First-principles data

According to SCAN, orthorhombic TiAl (titanium aluminide) (#25) has a density of states within about 0.4 eV of the Fermi level of 0.991 states/eV per atom.

According to DFT-r2SCAN, ZrMo3Se3Te5 (Pm) (+0.75% biaxial strain in the (001) plane) has a density of states within about 0.4 eV of the Fermi level of 0.429 states/eV per atom.

At the DFT (LDA) level, trigonal Ge2SbGaTe5 (#156) (P3m1-ordered, unlike-pair fraction 10%) shows a density of states within about 0.4 eV of the Fermi level of 0.329 states/eV per atom and an energy relative to the P3m1 order with 20% unlike pairs of 6.375 meV/atom.

According to LDA (VWN), orthorhombic Mn2PtGa (#47) has a density of states within about 0.4 eV of the Fermi level of 0.881 states/eV per atom and a largest spin moment on one atom of 2.872 μB.

At the DFT-PBEsol level, Co2SiO4 (Fd-3m) (spins alternating (001) planes) (remark: doubtful) shows a density of states within about 0.4 eV of the Fermi level of 0.827 states/eV per atom.

According to rev-vdW-DF2, rhombohedral ZnIn2P2I2 (#160) has a density of states within about 0.4 eV of the Fermi level of 0.341 states/eV per atom.

At the DFT-PBEsol level, skutterudite LaRu4P12 (+1% [001] uniaxial strain) shows a density of states within about 0.4 eV of the Fermi level of 0.209 states/eV per atom, an energy relative to the unstrained cell of 1.187 meV/atom and a uniaxial stress, positive in tension of 2.524 GPa.

According to DFT-PBE, monoclinic HfMoO4 (#7) has a density of states within about 0.4 eV of the Fermi level of 0.421 states/eV per atom.

At the DFT-PBEsol level, trigonal IrNi7Si4 (#164) shows a density of states within about 0.4 eV of the Fermi level of 0.517 states/eV per atom.

At the MS2 level, MnZn6 (Cmmm) shows a density of states within about 0.4 eV of the Fermi level of 0.387 states/eV per atom, a spin polarisation near the Fermi level of -33.04 % and a largest spin moment on one atom of 3.191 μB.

According to DFT-PBE, orthorhombic Co3Ni5B4 (#38) (-2% (001) biaxial strain) has a density of states within about 0.4 eV of the Fermi level of 0.870 states/eV per atom, a spin polarisation near the Fermi level of -23.98 %, a largest spin moment on one atom of 0.777 μB, an energy relative to the unstrained cell of 10.37 meV/atom and a mean in-plane stress, positive in tension of -9.428 GPa.

At the DFT-PBEsol level, VP2O7 (P21/c) (-0.8% biaxial strain in the (001) plane) (remark: doubtful) shows a density of states within about 0.4 eV of the Fermi level of 0.306 states/eV per atom and a spin polarisation near the Fermi level of 99.61 %.

According to DFT-PBEsol, trigonal Au3Cu3Sn5In (#156) has a density of states within about 0.4 eV of the Fermi level of 0.337 states/eV per atom.

At the DFT-PBE level, TeMo3O12 (Pm) (remark: doubtful) shows a density of states within about 0.4 eV of the Fermi level of 0.097 states/eV per atom.

At the DFT (LDA) level, orthorhombic Ta4NiAl11 (#21) (+1% (001) biaxial strain) shows a density of states within about 0.4 eV of the Fermi level of 0.383 states/eV per atom, an energy relative to the unstrained cell of 3.325 meV/atom and a mean in-plane stress, positive in tension of 3.541 GPa.

At the rVV10 level, trigonal Pt4S3Se3Te2 (#156) shows a density of states within about 0.4 eV of the Fermi level of 0.580 states/eV per atom.

At the DFT-PBE level, trigonal ordered Sn1.5Ge0.5C (#156) (at p = 4 GPa) shows a density of states within about 0.4 eV of the Fermi level of 0.183 states/eV per atom.

At the LAK level, Nb6WC2N5 (P3m1) shows a density of states within about 0.4 eV of the Fermi level of 0.269 states/eV per atom.

According to DFT-PBEsol, tetragonal NbWCr2N2 (#129) (P4/nmm-ordered, unlike-pair fraction 50%) has a density of states within about 0.4 eV of the Fermi level of 0.454 states/eV per atom.

At the DFT-r2SCAN level, monoclinic W5Mo2C7 (#8) shows a density of states within about 0.4 eV of the Fermi level of 0.158 states/eV per atom.

According to DFT-PBE, Ga5AlN5P (P3m1) (+4.5% biaxial strain in the (0001) plane, other dimensions held) has a density of states within about 0.4 eV of the Fermi level of 0.043 states/eV per atom, an energy relative to the unstrained cell of 51.38 meV/atom and a mean in-plane stress, positive in tension of 12.84 GPa.

At the vdW-DF-cx level, monoclinic ordered Sn0.5Ge0.5 (#6) ([010]–[001] shear strain: +2.25%) shows a density of states within about 0.4 eV of the Fermi level of 0.088 states/eV per atom, an energy relative to the unstrained cell of 1.224 meV/atom and a shear stress of 0.570 GPa.

According to DFT-PBEsol, tetragonal CrN (chromium nitride) (#139) (-2.4% (001) biaxial strain) has a density of states within about 0.4 eV of the Fermi level of 0.671 states/eV per atom and a largest spin moment on one atom of 1.932 μB. In the lab, unstrained CrN (orthorhombic antiferromagnetic, Pnma) shows an ordered moment of 2.36 μB (for Cr, neutron diffraction).

At the GFN1-xTB (tight binding) level, trigonal NbMoSe2S2 (#156) (P3m1-ordered, unlike-pair fraction 20%) shows a density of states within about 0.4 eV of the Fermi level of 0.547 states/eV per atom and an energy relative to the P3m1 order with 40% unlike pairs of -10.36 meV/atom.

At the DFT-PBEsol level, LuSbAs (C2) (+3% uniaxial strain along [010], other dimensions held) shows a density of states within about 0.4 eV of the Fermi level of 0.307 states/eV per atom, an energy relative to the unstrained cell of 9.161 meV/atom and a uniaxial stress, positive in tension of 4.218 GPa.

According to DFT-PBEsol, cubic HfWC2 (#227) has a density of states within about 0.4 eV of the Fermi level of 0.331 states/eV per atom.

According to PBE+D3(BJ), hexagonal TaNbW2Se8 (#187) (-1.5% [11-20] uniaxial strain) has a density of states within about 0.4 eV of the Fermi level of 0.380 states/eV per atom, an energy relative to the unstrained cell of 2.547 meV/atom and a uniaxial stress, positive in tension of -2.561 GPa.

At the DFT-r2SCAN level, orthorhombic Hf4CN3 (#47) (at p = 3 GPa) shows a density of states within about 0.4 eV of the Fermi level of 0.261 states/eV per atom.

At the DFT-PBEsol level, orthorhombic Ti4TaNb2Al9 (#47) (+1% (010) biaxial strain) shows a density of states within about 0.4 eV of the Fermi level of 0.607 states/eV per atom.

According to DFT (LDA), monoclinic Zr2TiMoS8 (#10) (+2% [100] uniaxial strain) has a density of states within about 0.4 eV of the Fermi level of 0.413 states/eV per atom.

According to DFT-PBE, cubic CoNi3Cu8 (#221) (-3.6% (110) biaxial strain, out-of-plane dimension fixed) has a density of states within about 0.4 eV of the Fermi level of 0.816 states/eV per atom, a spin polarisation near the Fermi level of -27.37 %, a largest spin moment on one atom of 1.442 μB and a mean in-plane stress, positive in tension of -10.12 GPa.

At the DFT-PBEsol level, Mo3ReS7Te (P3m1) shows a density of states within about 0.4 eV of the Fermi level of 0.191 states/eV per atom.